{"formula": "TaNbRu₅Co intermetallic", "sg": "Immm, no. 71", "xc": "PBE", "bulk modulus B [GPa]": 267}
{"formula": "RuV₂NbO₈ (ruthenium vanadium niobium oxide)", "sg": "Cm, no. 8", "xc": "PET-OMat-S (machine-learned potential)", "bulk modulus B [GPa]": 154}
{"formula": "Ti₃VC₂N₂", "sg": "Cm, no. 8", "xc": "PET-MAD-S 1.6 (machine-learned potential)", "bulk modulus B [GPa]": 268}
{"formula": "Fe4Co3Pt", "sg": "Cmmm", "xc": "PET-OMat-S (machine-learned potential)", "bulk modulus B [GPa]": 172}
{"formula": "W₂HfSnTe₈ (tungsten hafnium tin telluride)", "sg": "C2/m, no. 12", "xc": "PET-MAD-S 1.6 (machine-learned potential)", "bulk modulus B [GPa]": 31}
{"formula": "GeCuTe2", "sg": "P4/mmm", "xc": "PET-OMat-S (machine-learned potential)", "bulk modulus B [GPa]": 55}
{"formula": "Ni", "sg": "Fm-3m", "xc": "AM05", "bulk modulus B [GPa]": 228, "measured": "bulk modulus = 186 GPa"}
{"formula": "In₂GaSb₃ (indium gallium antimonide)", "sg": "Imm2, no. 44", "xc": "PET-OMAD-S+D3(BJ) (machine-learned potential)", "bulk modulus B [GPa]": 47}